r²SCAN run on Fe6Co5Ni in Cmmm, -1% biaxial strain in the (001) plane finished: lattice constant a = 3.979 Å, lattice constant b = 11.93 Å, lattice constant c = 5.736 Å, density = 8.396 g/cm³, mean distance to the nearest neighbour = 2.443 Å, shortest distance from Co to its first shell of neighbours = 2.439 Å
GW (G0W0 from PBE) run on Cu2CN2 in I4/mmm, -0.75% biaxial strain in the (100) plane finished: computed band gap = 0.98 eV
PBEsol+U run on ordered BaTi0.5Hf0.5O3 in Fm-3m finished: volume = 13.6 Å³/atom
PET-MAD-S 1.6 (machine-learned potential) run on ZrTaNb4N6 in P3m1 finished: volume = 10.9 Å³/atom
LDA run on 18H-SiC in P3m1 finished: volume = 10.1 Å³/atom; vs expt.: SiC (R3m): volume = 10.33 Å³/atom (diffraction)
SCAN run on TaVSe5 in Pm finished: computed band gap = 0.00 eV
PET-OMat-S+D3(BJ) (machine-learned potential) run on Cs4MnAs2Cl12 in R-3m, +1.5% uniaxial strain along [1-100] finished: volume = 29.6 Å³/atom
PBE0 run on TiSiC2 in R3m finished: computed band gap = 2.85 eV
LDA run on CuBiOTe in P4/nmm finished: computed band gap = 0.00 eV; vs expt.: band gap = 0.4 eV (optical measurement)
PBEsol run on corundum-type Ti2O3 in R-3c, +0.5% biaxial strain in the (10-10) plane finished: computed band gap = 0.00 eV; vs expt.: unstrained Ti2O3 (corundum, R-3c): band gap = 0.2 eV (optical conductivity)
r²SCAN run on D022 TiAl3 in I4/mmm finished: elastic Debye temperature = 697.7 K; vs expt.: Debye temperature = 681 K (single crystal, 295 K, from elastic constants, ultrasonic velocities)
PBEsol run on Al8AsP3Sb4 in R3m, +2% uniaxial strain along [11-20] finished: lattice constant a = 8.253 Å, lattice constant c = 20.25 Å, density = 3.585 g/cm³, mean distance to the nearest neighbour = 2.464 Å, shortest distance from P to its first shell of neighbours = 2.381 Å, longest distance from P to its first shell of neighbours = 2.501 Å
r²SCAN run on Ag in R-3m finished: density of states within about 0.2 eV of the Fermi level = 0.270 states/eV per atom, mean Fermi velocity = 13.63 10⁵ m/s
PBEsol run on Ba3HfTi2O9 in Cm, -0.75% biaxial strain in the (001) plane finished: lattice constant a = 9.832 Å, lattice constant b = 5.668 Å, lattice constant c = 7.029 Å, density = 7.039 g/cm³, mean distance to the nearest neighbour = 2.153 Å, shortest distance from Ba to its first shell of neighbours = 2.828 Å
PBEsol run on In2GaBP4 in Pm (remark: doubtful: the gap is so narrow that the bands may be inverted) finished: hole mass (harmonic mean over directions) = 0.204 m_e
PBE run on BaCu in P63/mmc, +3.6% biaxial strain in the (11-20) plane, other dimensions held finished: mean distance to the nearest neighbour = 2.985 Å, shortest distance from Ba to its first shell of neighbours = 3.350 Å, longest distance from Ba to its first shell of neighbours = 3.409 Å
PBEsol run on KScHf2O6 in I-42m (remark: doubtful) finished: mean electron effective mass = 4.25 m_e
LDA run on TiVO4 in I-4m2, +0.75% biaxial strain in the (001) plane finished: density of states within about 0.2 eV of the Fermi level = 0.515 states/eV per atom, spin polarisation near the Fermi level = 80.30 %, largest spin moment on one atom = 0.741 μB, energy relative to the unstrained cell = 1.180 meV/atom, mean in-plane stress, positive in tension = 2.558 GPa
WC run on phosgenite-type Pb2CO3Br2, at 2.5 GPa finished: mean electron effective mass = 0.52 m_e
MACE-MPA-0 (machine-learned potential) run on Mg2HgIn2Pb in Pm finished: shear modulus (Hill average) = 5.51 GPa, Young's modulus (Hill average) = 15.70 GPa, Poisson's ratio (Hill average) = 0.426, longitudinal speed of sound in a polycrystal = 2.394 km/s, transverse speed of sound in a polycrystal = 0.859 km/s, elastic Debye temperature = 98.76 K
PBEsol run on Fe2PtPd in Cmmm finished: volume = 13.3 Å³/atom
LDA run on WP in P-6m2, at 2.5 GPa finished: density of states within about 0.2 eV of the Fermi level = 0.365 states/eV per atom, mean Fermi velocity = 7.057 10⁵ m/s
SevenNet-l3i5 (machine-learned potential) run on Cu2InScO4 in P-3m1, on the lattice of Cu2InAlO4 finished: elastic constant C44 = 6.88 GPa, Poisson's ratio (Hill average) = 0.427
PBE run on Mo3NbN4 in Pm-3m (remark: doubtful) finished: density of states within about 0.2 eV of the Fermi level = 0.586 states/eV per atom
PBE run on wurtzite AlN in P63mc, -0.75% biaxial strain in the (0001) plane finished: static dielectric constant = 8.6; vs expt.: unstrained AlN (P63mc): static permittivity = 8.9
PET-OMat-S+D3(BJ) (machine-learned potential) run on tetragonal SiS2 in I-42d finished: formation energy = -0.75 eV/atom; vs expt.: SiS2 (Ibam): formation enthalpy = -250.6 kJ/mol (298 K)
r2SCAN+rVV10 run on WTiS2Se2 in P3m1 finished: density of states within about 0.2 eV of the Fermi level = 0.294 states/eV per atom
PBEsol run on thortveitite-type In2Ge2O7 in C2/m, at 10 GPa finished: computed smallest direct gap = 2.446 eV; vs expt.: In2Ge2O7 (C2/m) at ambient pressure: band gap = 4.43 eV
EAM (force field) run on ZrW2Mo in P2/m, +3% shear strain between [001] and [010] finished: energy relative to the unstrained cell = 5.258 meV/atom, shear stress = 3.307 GPa
rev-vdW-DF2 run on tetragonal CuZr2 (remark: doubtful: it includes the strain energy of another functional's geometry) finished: formation energy = -0.15 eV/atom; vs expt.: formation enthalpy = -33 kJ/mol, or -0.114 eV per atom (by calorimetry)
GFN1-xTB (tight binding) run on NbS2 in R-3m finished: lowest optical phonon at the zone centre (negative if imaginary) = 158.7 cm⁻¹
GLLB-SC run on FeB2 in Pnma, -2% biaxial strain in the (010) plane finished: computed smallest direct gap = 0.944 eV